Computed values

When Sr2AlBiO6 (I4/m) is calculated with PBEsol (remark: doubtful), the low-frequency dielectric constant is 19.9. When MgZnTe2 (P-4m2) is calculated with DD-RSH-CAM, the computed Eg is 3.00 eV. We ran r2SCAN on Ca3Al2As4 (C2/c) (-2.4% biaxial strain in the (010) plane) (remark: without LO-TO splitting) and found that its ω_max(Γ) is 381 cm⁻¹. We ran r2SCAN on GaAl2PAs2 (Imm2) and found that its computed minimum vertical band gap is 2.088 eV. When MgYAu2 (P63/mmc) is calculated with HSE06, the computed Eg is 0.00 eV. When Mo₂TaVC₂ (Cm, No. 8) is calculated with PBEsol, the density of states within about 0.2 eV of the Fermi energy is 0.652 states/eV per atom, the shear modulus (VRH average) is 67.33 GPa, the Young's modulus (Voigt–Reuss–Hill average) is 185.8 GPa, the direction-averaged Drude plasma frequency is 4.473 eV, the product of resistivity and electron mean free path, averaged over directions is 10.23 10⁻¹⁶ Ω m² and the ν_VRH is 0.380. When SrSn5Te6 (C2/m) is calculated with HSE06, the electron effective mass m* is 0.13 m0. We ran PET-OMat-S (machine-learned potential) on RbCd4P2As (P4/mmm) and found that its stiffness matrix element C44 is 2.59 GPa and its ν_VRH is 0.345. When TlHfS2Cl (P21/m) is calculated with r2SCAN, the V/N is 26.7 Å³ per atom. We ran LDA on CsLiTe (P4/nmm, No. 129) and found that its V/N is 32.1 Å³ per atom. We ran MACE-MPA-0 (machine-learned potential) on Nb2Ru (I4/mcm) (on the lattice of Nb2Fe) (remark: without LO-TO splitting) and found that its ω_max(Γ) is 326 cm⁻¹. When Zr4AgZn (P4/mmm) is calculated with PBEsol, the B0 is 110 GPa. In experiments on MgV2O6 (C2/m), the formation enthalpy is -2200 kJ/mol (298 K, Kubaschewski's thermochemical tables). We ran r2SCAN on MgV₂O₆ (magnesium metavanadate) (C2/m, No. 12) and found that its enthalpy of formation is -2.63 eV atom⁻¹. When unstrained MoP2 (orthorhombic Cmc21) is measured, the resistivity is 25.78 μΩ cm (single crystal, 300 K, four-probe resistivity). We ran r2SCAN on MoP₂ (molybdenum diphosphide) (Cmc2₁, No. 36) ([001], [010] shear strain component = +4.5%) (remark: doubtful) and found that its room-temperature resistivity is 39.3 μΩ cm. Experimentally, GeTe (R3m) at ambient pressure has an optical gap of 0.8 eV (crystalline, approximate absorption edge, probably Burstein-shifted above the true gap). When alpha-GeTe (R3m) (at 0.5 GPa) is calculated with TPSS, the computed Eg is 0.52 eV. In experiments on unstrained BeO (wurtzite, P63mc), the band gap is 10.6 eV. When BeO (beryllium monoxide) (I4/m, No. 87) (+1.5% equibiaxial strain in (001)) is calculated with PBEsol+D3(BJ), the computed Eg is 6.26 eV. We ran TM on Cd₄ZnGa (P4/mmm, No. 123) and found that its V/N is 19.2 Å³ per atom. We ran r2SCAN on Fe₂Pt₃Co (C2/m, No. 12) and found that its softest optical mode frequency at q = 0 (negative if unstable) is 80.55 cm⁻¹. We ran PBEsol on Ca2Ti2SnSiO10 (C2) and found that its softest optical mode frequency at q = 0 (negative if unstable) is -124.3 cm⁻¹. When Ca₂AuGa₃ (Cm, No. 8) (-2.4% axial strain in the [001] direction) is calculated with PBEsol (remark: without LO-TO splitting), the ω_max(Γ) is 224 cm⁻¹. We ran AM05 on Hf₄ZrRh (P4/mmm, No. 123) and found that its computed Eg is 0.00 eV. We ran TASK on LuAuOS (Cmme, No. 67) (remark: doubtful) and found that its hole effective mass mh* harmonically averaged over directions is 0.316 m0. When Ga2Al3O8 (C2/m) is calculated with HSE06, the computed Eg is 0.00 eV. When PbMgSSe (R3m, No. 160) is calculated with PBEsol, the hole effective mass mh* harmonically averaged over directions is 0.286 m0, the shear modulus (VRH average) is 32.45 GPa, the Young's modulus (Voigt–Reuss–Hill average) is 83.00 GPa, the stiffness matrix element C11 is 99.03 GPa and the stiffness matrix element C12 is 39.46 GPa. When MgY2Ag (P4mm) is calculated with LAK, the V/N is 27.1 Å³ per atom. We ran LDA on CdTlF6 (R-3) (remark: doubtful: it includes the strain energy of another functional's geometry) and found that its enthalpy of formation is -1.78 eV atom⁻¹. We ran PET-OMat-S (machine-learned potential) on La4NiIr3 (Pm) and found that its enthalpy of formation is -0.52 eV atom⁻¹. When LaPdCu₂ (R3m, No. 160) is calculated with r²SCAN+D3(BJ)-ATM, the computed Eg is 0.00 eV. When GaAlO₃ (R3̄, No. 148) is calculated with r2SCAN, the unit-cell edge length a is 4.874 Å, the unit-cell edge length c is 13.26 Å, the ρ is 5.287 g/cm³ and the average nearest-neighbor distance ⟨dNN⟩ is 1.879 Å. When Zn₄SSe₃ (P4̄m2, No. 115) is calculated with r2SCAN, the V/N is 21.9 Å³ per atom. We ran r2SCAN on Zn₂InHgAl₂ (P4mm, No. 99) and found that its V/N is 18.8 Å³ per atom. Experiment gives ScAs (Fm-3m) a volume of 20.39 Å³/atom (diffraction). When rock-salt scandium monoarsenide is calculated with PBEsol, the V/N is 19.9 Å³ per atom.